Simulation summary

At the r2SCAN+D3(BJ)-ATM level, Al3P2As (P3m1) (remark: without LO-TO splitting) shows a highest optical phonon frequency at Γ of 449 cm⁻¹.
According to PET-OMat-S (machine-learned potential), hexagonal WC (P-6m2) (-4.5% biaxial strain in the (0001) plane, other dimensions held) (remark: without LO-TO splitting) has a highest optical phonon frequency at Γ of 682 cm⁻¹.
According to PBEsol, Al₂YLaS₆ (R32) (remark: without LO-TO splitting) has a highest optical phonon frequency at Γ of 394 cm⁻¹.
At the PBEsol level, NbVNa₂O₆ (Fm3̄m) (remark: without LO-TO splitting) shows a highest optical phonon frequency at Γ of 917 cm⁻¹.
At the PET-OMat-S (machine-learned potential) level, Fe₆GeSi (P4/mmm) (remark: without LO-TO splitting) shows a highest optical phonon frequency at Γ of 325 cm⁻¹.
According to r2SCAN, an atomically thin sheet of PbBr₂ (remark: without LO-TO splitting) has a highest optical phonon frequency at Γ of 145 cm⁻¹.
At the PBE level, FeMnTi₂ (P4/mmm) (+1.5% (001) biaxial strain) (remark: without LO-TO splitting) shows a highest optical phonon frequency at Γ of 343 cm⁻¹.
At the SevenNet-0+D3(BJ) (machine-learned potential) level, Zr₂SrBaO₆ (Amm2) (remark: without LO-TO splitting) shows a highest optical phonon frequency at Γ of 758 cm⁻¹.
At the PET-MAD-S 1.6 (machine-learned potential) level, rock-salt LuTe (Fm-3m) (remark: without LO-TO splitting) shows a highest optical phonon frequency at Γ of 141 cm⁻¹.
According to MACE-MPA-0 (machine-learned potential), CuOs₂LiO₆ (R32) (remark: without LO-TO splitting) has a highest optical phonon frequency at Γ of 638 cm⁻¹.
According to MACE-MPA-0 (machine-learned potential), PdMo₃ (Pm3̄m) (same cell size and shape as Mo₃Ni) (remark: without LO-TO splitting) has a highest optical phonon frequency at Γ of 256 cm⁻¹.
At the SevenNet-0 (machine-learned potential) level, Al₂CuNi (P4/mmm) (remark: doubtful: it relaxed to a cell whose proportions differ from the given one's by over 8%; without LO-TO splitting) shows a highest optical phonon frequency at Γ of 303 cm⁻¹.
At the PBE level, InGaAlAs3 (P3m1) (remark: without LO-TO splitting) shows a highest optical phonon frequency at Γ of 347 cm⁻¹.
At the PET-MAD-S 1.6 (machine-learned potential) level, Ag₂Ba₂CSe (P6̄m2) (remark: without LO-TO splitting) shows a highest optical phonon frequency at Γ of 199 cm⁻¹.
At the LDA level, CaFCl (P4/nmm) (+1.5% biaxial strain in (001), no Poisson relaxation) (remark: without LO-TO splitting) shows a highest optical phonon frequency at Γ of 345 cm⁻¹.
At the PBE level, GaAlSbBi (P3m1) (+0.75% (0001) biaxial strain) (remark: without LO-TO splitting) shows a highest optical phonon frequency at Γ of 297 cm⁻¹.
At the PET-MAD-S 1.6 (machine-learned potential) level, PbMgSSe (P3m1) (remark: without LO-TO splitting) shows a highest optical phonon frequency at Γ of 352 cm⁻¹.
At the PET-OMat-S (machine-learned potential) level, Ni₃Co₃FeMn (Pmmm) (remark: without LO-TO splitting) shows a highest optical phonon frequency at Γ of 280 cm⁻¹.
At the MACE-MPA-0+D3(BJ) (machine-learned potential) level, β-cristobalite SiO₂ (I4̄2d) (remark: without LO-TO splitting) shows a highest optical phonon frequency at Γ of 1072 cm⁻¹. Experimentally, SiO2 (P42/mnm) has a highest zone-centre phonon of 966.2 cm⁻¹ (Raman).
At the MACE-MPA-0 (machine-learned potential) level, Ta₂ZrHfO₈ (Pmmm) (remark: without LO-TO splitting) shows a highest optical phonon frequency at Γ of 662 cm⁻¹.
At the CHGNet 0.3.0 (machine-learned potential) level, ZrGeSiO₆ (P2) (remark: without LO-TO splitting) shows a highest optical phonon frequency at Γ of 1027 cm⁻¹.
According to PBE, TiHfN₂ (P4/mmm) (remark: without LO-TO splitting) has a highest optical phonon frequency at Γ of 548 cm⁻¹.
According to SevenNet-l3i5 (machine-learned potential), GaAlIn₃N₂Sb₃ (Cm) (remark: doubtful: it relaxed to a cell whose proportions differ from the given one's by over 8%; without LO-TO splitting) has a highest optical phonon frequency at Γ of 551 cm⁻¹.
At the PET-OMat-S+D3(BJ) (machine-learned potential) level, an atomically thin sheet of MoWS₄ (uniaxially strained by +0.8% along a shortest lattice vector) (remark: without LO-TO splitting) shows a highest optical phonon frequency at Γ of 453 cm⁻¹.
According to LDA, AlGa₄Sb₅ (I4̄m2) (remark: without LO-TO splitting) has a highest optical phonon frequency at Γ of 338 cm⁻¹.
According to GFN1-xTB (tight binding), Ga₂In₅P₄As₃ (R3m) (remark: without LO-TO splitting) has a highest optical phonon frequency at Γ of 365 cm⁻¹.
According to SevenNet-0 (machine-learned potential), AlCoRuNb (P4mm) (-2.4% biaxial strain in (001), no Poisson relaxation) (remark: doubtful: it relaxed to a cell whose proportions differ from the given one's by over 8%; without LO-TO splitting) has a highest optical phonon frequency at Γ of 360 cm⁻¹.
According to PBEsol, SnHfSr₂O₆ (P4/m) (remark: without LO-TO splitting) has a highest optical phonon frequency at Γ of 771 cm⁻¹.
At the GFN1-xTB (tight binding) level, rutile TiO₂ (P4₂/mnm) (remark: without LO-TO splitting) shows a highest optical phonon frequency at Γ of 668 cm⁻¹. As measured, it has a highest zone-centre phonon of 826 cm⁻¹ (rutile, Raman).
According to SevenNet-0 (machine-learned potential), Cd₂CaAs₂ (P3̄m1) (-1% (0001) biaxial strain) (remark: without LO-TO splitting) has a highest optical phonon frequency at Γ of 162 cm⁻¹.
According to rev-vdW-DF2, SnZnO₂ (P4mm) (6 GPa) (remark: without LO-TO splitting) has a highest optical phonon frequency at Γ of 530 cm⁻¹.
At the PET-MAD-S 1.6 (machine-learned potential) level, HgScGe (F4̄3m) (remark: without LO-TO splitting) shows a highest optical phonon frequency at Γ of 185 cm⁻¹.